Calculated properties

1. Sr3Rh7Cu2 in C2/m, neutral Cu vacancy, 36-atom cell: DFT (r2SCAN) mean outward shift of the defect site's first shell of neighbours -0.011 Å, largest shift of a host atom 0.107 Å
2. NiRh2YB in P2/m, Ag_Ni, 1/6 substitution: DFT (PBEsol) substitution energy 1.24 eV
3. RuWO4 (100) surface in Cmmm, 13.5 Å thick: DFT (r2SCAN) mean distance to the nearest neighbour 1.919 Å, distance between the film's outermost nuclei 13.39 Å, shortest distance between two atoms 1.789 Å
4. Ga4Pd3IrY2 in P-4m2, Pt_Ir, 1/4 substitution: hybrid DFT (HSE06) density of states within about 0.4 eV of the Fermi level 0.430 states/eV per atom
5. TiNb3C2N2 in R3m, neutral H interstitial, 32-atom cell: DFT (r2SCAN) density of states within about 0.4 eV of the Fermi level 0.297 states/eV per atom
6. Sn3Mg4Ba2Sb in P-4m2, neutral Ba_i, 30-atom cell, μi = μi(pure element): hybrid DFT (HSE06) (remark: doubtful: it includes the strain energy of another functional's geometry) formation energy 2.88 eV
7. CaLaAgSi3 in Fmmm, Zn substituting for Si (site 1 of 2), 1 in 12: AM05 density of states within about 0.4 eV of the Fermi level 0.377 states/eV per atom
8. Al3BAs4 in Cm: rev-vdW-DF2 volume 20.8 Å³ per atom
9. YCa3 (100) surface in P4/nmm, 9.4 Å thick: hybrid DFT (HSE06) density of states within about 0.2 eV of the Fermi level 1.077 states/eV per atom
10. CuMg3Sr (001) surface in P2_1/m, 13.7 Å thick: DFT (PBEsol) surface energy 0.72 J/m²
11. stishovite (SiO2), Re_Si, 1/16 substitution: r²SCAN+D3(BJ) net spin moment of the cell 1 μB, largest spin moment on one atom 0.530 μB
12. ordered RhAs0.5Sb0.5 (001) surface in P2_1/c, 11.5 Å thick: r²SCAN+SOC density of states within about 0.2 eV of the Fermi level 0.631 states/eV per atom
13. AsP in P3m1, nanosheet, 2-layer: HSE06+D3(BJ) (remark: doubtful) electron affinity 4.53 eV
14. NiIr3, film, in (100) orientation,, ~8 Å thick, outermost Ir replaced by Be: DFT (PBEsol) theoretical band gap 0.00 eV
15. RuB in P63/mmc: SG4 density of states within about 0.2 eV of the Fermi level 0.258 states/eV per atom, mean Fermi velocity 6.633 10⁵ m/s
16. CrAg3Se4 in P-43m: hybrid DFT (HSE06) largest spin moment on one atom 2.603 μB
17. V2CaO6 in C2/m, Cr_V, 1/6 substitution: GW (G0W0 from r²SCAN) theoretical gap between filled and empty levels 3.028 eV
18. AlCu4Sc5 (110) surface in P4/mmm, 9.1 Å thick: hybrid DFT (HSE06) (remark: doubtful: it includes the strain energy of another functional's geometry) surface energy 1.40 J/m²
19. 2H-NbSe2, S_Se, 1/16 substitution: rVV10 (remark: doubtful: the cells may differ in a second way, such as a distortion that only some of them made, so their differences needn't come from the stated change) density of states within about 0.4 eV of the Fermi level 0.734 states/eV per atom
20. Al3IrY2 in P6_3/mmc, Sc_Y, 1/12 substitution: DFT (PBEsol) density of states within about 0.4 eV of the Fermi level 0.603 states/eV per atom
21. Cs2SiS3 in C2/m, neutral S_Si, 36-atom cell, μi = μi(pure element): DFT (PBEsol) formation energy 3.61 eV
22. W3Ta13 in Amm2, neutral V_Ta (site 2 of 7), supercell of 32 atoms, under tantalum-rich conditions: hybrid DFT (HSE06) (remark: doubtful: it includes the strain energy of another functional's geometry) formation energy 3.37 eV
23. Cs3PoSe in P-6, As_Po (site 2 of 2), 1/6 substitution: r²SCAN+D3(BJ) substitution energy 2.65 eV
24. SnS (001) surface in P2_12_12_1, 19.4 Å thick: hybrid DFT (HSE06) theoretical band gap 1.03 eV [lab value: bulk SnS (alpha-SnS, orthorhombic Pnma): band gap = 1.05 eV]